bcc W by r2SCAN → density of states within about 0.2 eV of the Fermi level 0.403 states/eV per atom, mean Fermi velocity 8.714 10⁵ m/s, shear modulus (Hill average) 159.6 GPa, Young's modulus (Hill average) 412.6 GPa, elastic constant C11 572.3 GPa, elastic constant C12 209.9 GPa; vs observed: shear modulus 160 GPa (isotropic-solid value), Young's modulus 411 GPa (fiber), C11 523.5 GPa (295 K, ultrasonic interferometry), C12 198 GPa (bcc)
Co2RuSi6 (P-3m1) by rSCAN → density of states within about 0.2 eV of the Fermi level 0.323 states/eV per atom
TiNbAl6 (#65) by PBEsol → density of states within about 0.2 eV of the Fermi level 0.314 states/eV per atom
TaO2 (#141), pressure: 6 GPa by WC → density of states within about 0.2 eV of the Fermi level 0.211 states/eV per atom
Ge2S3Se (P3m1) by LDA (VWN) → density of states within about 0.2 eV of the Fermi level 0.183 states/eV per atom
Co2NiSi6 (#164), -1.5% biaxial strain in (0001), no Poisson relaxation by r2SCAN+rVV10 → density of states within about 0.2 eV of the Fermi level 0.198 states/eV per atom
Li2RhAl (#216), uniaxial ε_[110] = +3.6%, ε⊥ = 0 by PBE → density of states within about 0.2 eV of the Fermi level 0.344 states/eV per atom, mean Fermi velocity 7.514 10⁵ m/s
LuCu2In (Fm-3m), on the lattice of LuAu2In by RPBE → density of states within about 0.2 eV of the Fermi level 0.422 states/eV per atom, mean Fermi velocity 7.197 10⁵ m/s
WAsBr (#187) by LDA → density of states within about 0.2 eV of the Fermi level 0.751 states/eV per atom
TaWMoN3 (#146), +4.5% biaxial strain in (0001), no Poisson relaxation by r2SCAN (remark: doubtful: the average over energy may be far from the value at the Fermi level itself, and can even change the other way) → density of states within about 0.2 eV of the Fermi level 0.544 states/eV per atom
FeCu (I41/amd) by PBEsol → density of states within about 0.2 eV of the Fermi level 0.893 states/eV per atom, mean Fermi velocity 3.091 10⁵ m/s, spin polarisation near the Fermi level -55.88 %, largest spin moment on one atom 2.448 μB; vs observed: Fe0.5Cu0.5 (alloy, Fm-3m): ordered moment 2.35 μB (for Fe, low-temperature saturation magnetization)
fluorite-type PtAl2 (Fm-3m), +1% biaxial strain in the (001) plane by rVV10 → density of states within about 0.2 eV of the Fermi level 0.397 states/eV per atom, mean Fermi velocity 9.820 10⁵ m/s
cubic perovskite BaRuO3, pressure: 6 GPa by PBEsol → density of states within about 0.2 eV of the Fermi level 0.710 states/eV per atom, spin polarisation near the Fermi level 2.52 %, largest spin moment on one atom 0.532 μB
TaW2N3 (#187), +2% biaxial strain parallel to (0001) by r2SCAN+rVV10 → density of states within about 0.2 eV of the Fermi level 0.403 states/eV per atom, energy relative to the unstrained cell 16.64 meV/atom, mean in-plane stress, positive in tension 12.96 GPa
LiAc4HgGe2 (R-3m), +1% uniaxial strain along [0001] by PBEsol → density of states within about 0.2 eV of the Fermi level 0.912 states/eV per atom, energy relative to the unstrained cell 0.458 meV/atom, uniaxial stress, positive in tension 0.546 GPa
Hf4C3N (#166), +1% biaxial strain parallel to (0001) by PBE → density of states within about 0.2 eV of the Fermi level 0.147 states/eV per atom, energy relative to the unstrained cell 4.094 meV/atom, mean in-plane stress, positive in tension 5.344 GPa
ScBiFe2O6 (#146), +4.5% biaxial strain parallel to (0001) by PBEsol (remark: doubtful: the run may have ended in a false, metastable or unconverged electronic or spin state) → density of states within about 0.2 eV of the Fermi level 0.527 states/eV per atom, spin polarisation near the Fermi level -31.31 %, largest spin moment on one atom 3.764 μB, energy relative to the unstrained cell 50.22 meV/atom, mean in-plane stress, positive in tension 7.814 GPa
CdGa2SnO6 (P-6m2) by r2SCAN+rVV10 → density of states within about 0.2 eV of the Fermi level 0.094 states/eV per atom
TiMo2CrB4 (#38), -2% biaxial strain parallel to (100) by PBEsol → density of states within about 0.2 eV of the Fermi level 0.544 states/eV per atom
Sb2GaP2As (#44), at the lattice parameters of In2GaP2As by PBE → density of states within about 0.2 eV of the Fermi level 0.484 states/eV per atom
TaWC2 (Pmm2), +2% biaxial strain in the (001) plane, other dimensions held by rSCAN → density of states within about 0.2 eV of the Fermi level 0.628 states/eV per atom, mean Fermi velocity 3.637 10⁵ m/s
Ag3Au3Sn2 (#166) by r2SCAN → density of states within about 0.2 eV of the Fermi level 0.241 states/eV per atom
Au2In3Sb (#160), -2.25% biaxial strain parallel to (0001) by PBEsol → density of states within about 0.2 eV of the Fermi level 0.376 states/eV per atom, mean in-plane stress, positive in tension -1.571 GPa
La2TiFeO6 (#123) by PW91 → density of states within about 0.2 eV of the Fermi level 0.304 states/eV per atom, spin polarisation near the Fermi level -44.71 %, largest spin moment on one atom 3.154 μB